With PBE, we obtain for Ag2BrH (P4/nmm) (remark: without LO-TO splitting) a top zone-centre optical mode of 1597 cm-1. With PET-OMat-S+D3(BJ) (machine-learned potential), we obtain for ordered Ta0.5Nb0.5P (Pc) (+2% biaxial strain in the (001) plane, other dimensions held) (remark: without LO-TO splitting) a top zone-centre optical mode of 388 cm-1. With r2SCAN, we obtain for Ge2La (P6/mmm) (remark: without LO-TO splitting) a top zone-centre optical mode of 183 cm-1. Calculations on TiNi3 (Pm-3m) (on the lattice of FeNi3) with SevenNet-0 (machine-learned potential) (remark: without LO-TO splitting) yield a top zone-centre optical mode of 295 cm-1. With PBE, we obtain for GaN2Sb (R3m) (remark: without LO-TO splitting) a top zone-centre optical mode of 633 cm-1. Calculations on a sheet of MoS2Se2W (+2.25% biaxial strain in its plane) with GFN1-xTB (tight binding) (remark: without LO-TO splitting) yield a top zone-centre optical mode of 385 cm-1. With PET-OMat-S (machine-learned potential), we obtain for a sheet of H8MgY2 (remark: without LO-TO splitting) a top zone-centre optical mode of 1739 cm-1. Calculations on CdHgS2 (P3m1) (+2.4% biaxial strain in the (10-10) plane) with Stillinger-Weber (force field) (remark: without LO-TO splitting) yield a top zone-centre optical mode of 362 cm-1. With PBE, we obtain for B2 AlNi (Pm-3m) (+2.4% uniaxial strain along [001]) (remark: without LO-TO splitting) a top zone-centre optical mode of 297 cm-1. With LDA, we obtain for rock-salt ClRb (remark: without LO-TO splitting) a top zone-centre optical mode of 138 cm-1. When ClRb (Fm-3m) is measured, the highest zone-centre phonon is 118 cm⁻¹ (film, far-infrared transmission). With EAM (force field), we obtain for Cu5Pt (C2/m) (remark: without LO-TO splitting) a top zone-centre optical mode of 284 cm-1. Calculations on ordered Si0.5Ge0.25Sn0.25 (P-4m2) (-1.2% biaxial strain in the (001) plane) with GFN1-xTB (tight binding) (remark: without LO-TO splitting) yield a top zone-centre optical mode of 357 cm-1.